## ScAgSe2 (P3m1)
r²SCAN results
calculated VBM–CBM gap: 1.44 eV

## RuCuAl3 (I4mm), +2.25% shear strain between [110] and [001]
r²SCAN results
calculated VBM–CBM gap: 0.00 eV

## BaMgSeSO8 (R3), at 2.5 GPa
HSE06 results
calculated VBM–CBM gap: 6.56 eV

## BaPtSi (P2_13)
LAK results
DOS near EF (about ±0.4 eV): 0.266 states/eV per atom

## Au6In2Sb (C2/m)
HSE06 results
calculated VBM–CBM gap: 0.00 eV

## TaTi3C4 (Pm-3m)
PET-MAD-S 1.6 (machine-learned potential) results
average volume per atom: 10.5 A^3/atom

## C3H5N3O8 (Cmc2_1), -1.5% biaxial strain in the (001) plane
rVV10 results
average volume per atom: 9.9 A^3/atom
experimental value: unstrained C3H5N3O8 (Cmc21): volume = 10.48 Å³/atom (293 K, diffraction)

## Cs2Mg2Zn6As3P3 (C2), C2 order with 67% unlike pairs
PET-OMat-S (machine-learned potential) results
energy per atom referenced to the C2-ordered phase with 73% unlike pairs: -0.041 meV atom⁻¹

## CaMnO2 (P4/mmm)
r²SCAN results
remark: not the ground state
DOS near EF (about ±0.2 eV): 0.186 states/eV per atom
average band velocity magnitude at EF: 5.357 10⁵ m/s
spin polarization P close to the Fermi level: 12.91 %
largest local spin magnetic moment μ_spin: 3.519 μB

## MgTe (F-43m)
HSE06 results
me*: 0.18 mₑ

## Y2AuCd (Fm-3m)
SCAN+rVV10 results
average volume per atom: 23.7 A^3/atom

## Ta2SiC (P6_3/mmc)
r²SCAN results
DOS near EF (about ±0.2 eV): 0.310 states/eV per atom